Computed values

Formula	Symmetry	Case	Theory	Volume [Å³/atom]	lab value
ZrNi$_{2}$Si$_{2}$	I4/mmm, no. 139	+1.5% uniaxial deformation along [001]	MS1	14	unstrained ZrNi2Si2 (I4/mmm): volume 13.61 Å³/atom (diffraction)
LaInS$_{3}$	Pnma, no. 62	-	r2SCAN+SOC	24	-
LuRh$_{3}$B$_{2}$	P6/mmm, no. 191	-	SOGGA	13	-
cobalt carbodiimide	P6$_{3}$/mmc, no. 194	(0001) biaxial strain, ε = -2%	PET-OMAD-S (machine-learned potential)	8	-
Rb2NaCe3S6	C2/m	-	SOGGA11	30	-
ordered Na$_{0.5}$K$_{1.5}$S	P$\bar{4}$m2, no. 115	-	MACE-MPA-0 (machine-learned potential)	32	-
SrCaTe2	P4/mmm	-	DFT (PBEsol)	34	-
ordered Mg$_{0.75}$Cd$_{0.25}$Te	P$\bar{4}$m2, no. 115	-	PET-OMAD-S (machine-learned potential)	34	-
ordered Mg$_{0.5}$Zn$_{0.5}$Te	P$\bar{4}$m2, no. 115	-	DFT (PBEsol)	31	-
LaNi$_{4}$Zn	Cmmm, no. 65	-	DFT-LDA	14	-
Ca$_{2}$Pt$_{2}$Ga	C2/m, no. 12	-	DFT (PBEsol)	21	-
Mg$_{2}$InSc$_{3}$Cu$_{6}$	Immm, no. 71	-	r2SCAN meta-GGA	16	-
HfGa$_{5}$	Cmmm, no. 65	-	r2SCAN meta-GGA	17	-
MgHf$_{2}$	C2/m, no. 12	-	r2SCAN meta-GGA	23	-
LaBrI$_{2}$	Cmcm, no. 63	(010) biaxial strain, ε = -1.5%	rVV10	37	-
ordered W$_{0.5}$Mo$_{0.5}$O$_{3}$	R3m, no. 160	8 GPa	HSE06 hybrid DFT	13	-
ordered MgSn$_{0.5}$Si$_{0.5}$N$_{2}$	I$\bar{4}$2m, no. 121	-4.5% uniaxial deformation along [100]	r2SCAN+D3(BJ)	12	-
Na$_{2}$MgSbH	P4/mmm, no. 123	-	DFT (PBEsol)	19	-
ordered Zr$_{0.5}$Ti$_{0.5}$PtSi	P$\bar{4}$m2, no. 115	(100) biaxial strain, ε = -0.8%	DFT (PBEsol)	17	-
V2Ir3Mg	P4/mmm	-	r2SCAN meta-GGA	14	-
scheelite-type barium tungstate	I4$_{1}$/a, no. 88	-	DFT-LDA	16	-
ScTi$_{2}$Zn$_{6}$	P6/mmm, no. 191	-	r2SCAN meta-GGA	16	-
Li4Cu	I4/mmm	-	r2SCAN+SOC	17	-
BN	F-43m	-	PBEsol+D3	6	volume 5.91 Å³/atom (diffraction)